CaTiF6 [C2/m], (010) surface, 11.6 Å film | GGA-PBEsol | IP 8.74 eV
Ti2ZnGe3 (titanium zinc germanide), (110) film, about 8 Å thick (on the ordered crystal's own axes) | HISS | calculated VBM–CBM gap 0.00 eV
tetragonal lanthanum vanadate, Bi-on-vanadium substitution (Bi_V), 1 in 6 | DD-r²SCANH | calculated widest DOS gap near the Fermi level EF 4.374 eV | calculated energy of the lowest unoccupied state relative to the highest occupied state 4.374 eV; vs expt.: undoped LaVO4 (monoclinic monazite, P21/c): band gap 3.5 eV (powder)
Ta2Ni5 intermetallic [Ibam] | GGA-PBEsol | DOS near EF (about ±0.4 eV) 0.840 states/eV per atom
Ni2MgSbO6 [R3], Cd-on-Ni substitution (Cd_Ni) (site 2 of 2), 1 in 8 | r²SCAN | cell length a 5.104 angstrom | unit cell dimension c 13.94 angstrom | average distance from the dopant site to its 6 nearest neighbors 2.266 angstrom | ΔV/V (per-atom volumes) 2.733 %
Rb2MgZn2Se4 (rubidium magnesium zinc selenide) [C2/m], (010) facet, 8.0 Å film | PET-OMat-S (machine-learned potential) | surface energy 0.36 J/m^2
Pd2P [P31m], Cu substituting for Pd (11-fold site), 1 in 18 | r²SCAN (remark: doubtful: this method may have relaxed the cell to another structure than the given one) | substitution energy E_sub 0.74 eV
Ti2Ru [Cmcm], (001) surface, 11.0 Å film | HSE | DOS near EF (about ±0.2 eV) 0.654 states/eV per atom
La3Pd intermetallic [Cmcm], (110) facet, 3.7 Å film | r²SCAN+SOC | calculated VBM–CBM gap 0.00 eV
Sr2SeBr2, Te-on-Br substitution (Te_Br) in a sheet, 1 in 14 | r²SCAN+D3(BJ) | EA 5.75 eV
ferric oxide [R-3c], (10-11) facet, 7.8 Å film | BEEF-vdW | DOS near EF (about ±0.2 eV) 0.526 states/eV per atom | electron spin polarization in an energy window around EF -66.69 % | largest on-site spin moment 2.659 Bohr magnetons
Cu5Al11 [P4mm] | r²SCAN | cell length a 3.870 angstrom | unit cell dimension c 15.35 angstrom
WRuCu2 intermetallic [P4/mmm] | MS-B86bl | DOS near EF (about ±0.4 eV) 0.683 states/eV per atom
HgAg2GeS3Se [Cm], (010) facet, 7.9 Å film | HSE | average nearest-neighbor distance 2.333 angstrom | film thickness measured between the outermost atomic centers 8.031 angstrom | minimum interatomic distance 2.145 angstrom
BaCu2O2 (barium copper oxide) [I41/amd], Mn-on-Cu substitution (Mn_Cu), 1 in 12 | HSE | substitution energy E_sub -0.20 eV
Ba2MoO4 (barium molybdenum oxide) [I4/mmm] | HSE (remark: doubtful: a missing or small moment may come from starting with too little spin, or none) | DOS near EF (about ±0.4 eV) 0.310 states/eV per atom
Ni2AgCu5 [Pmm2], (110) surface, 8.3 Å film | GGA-PBEsol | surface energy 1.62 J/m^2
TiCu7Al5 intermetallic [C2] | GGA-PBEsol | DOS near EF (about ±0.4 eV) 0.372 states/eV per atom
Cd3InAlO6 (cadmium indium aluminum oxide) [R3m], neutral H interstitial (H_i), 33-atom cell | r²SCAN | displacement d_max of the most displaced host atom 0.352 angstrom
Ba3Zn4Ge2 [C2/m], (110) surface, 4.1 Å film | r²SCAN | surface energy 0.60 J/m^2
V2AuS4 (vanadium gold sulfide) [Imm2], (100) facet, 7.8 Å film | r²SCAN | surface energy 1.04 J/m^2
calcium strontium orthosilicate [P21/m], neutral Li interstitial (Li_i), 28-atom cell, from the pure elements | AM05 (remark: doubtful: it includes the strain energy of another functional's geometry) | ΔEf 1.38 eV
Cs2Hg3Se4 (cesium mercury selenide) [C2/m] | HSE | calculated widest DOS gap near the Fermi level EF 2.076 eV | calculated energy of the lowest unoccupied state relative to the highest occupied state 2.076 eV; vs expt.: Cs2Hg3Se4 (Ibam): band gap 2.1 eV
La3Pt9ZnB2 (lanthanum platinum zinc boride) [P-3m1] | r²SCAN | cell length a 5.795 angstrom | unit cell dimension c 9.354 angstrom
lutetium phosphate [I41/a], (001) facet, 8.2 Å film | GGA-PBEsol | EA 2.34 eV
Ba2PN3 [P-1], (001) facet, 12.5 Å film | HSE | surface energy 0.80 J/m^2
CoNi3Cu4 [P4mm], Cd substituting for Cu (site 2 of 3), 1 in 16 | PET-OMat-S (machine-learned potential) | substitution energy E_sub 0.51 eV
Ba2SrO3 [Fddd], N substituting for O (site 1 of 2), 1 in 12 | r²SCAN | net spin magnetic moment per cell 1 Bohr magnetons
VTa2NbC4 (vanadium tantalum niobium carbide) [I-4m2], neutral Nb monovacancy (v_Nb), 32-atom cell | HSEsol | DOS near EF (about ±0.4 eV) 0.267 states/eV per atom
TiFeCuAl [F-43m], (110) surface, 12.4 Å film | GGA-PBEsol | work function Φ 4.40 eV
Co3Ge2 (cobalt germanide) [R-3m], (10-11) facet, 16.6 Å film | GGA-PBEsol | surface energy 1.79 J/m^2
Ti9VSi6 (titanium vanadium silicide) [P312] | r²SCAN | cell length a 7.413 angstrom | unit cell dimension c 5.059 angstrom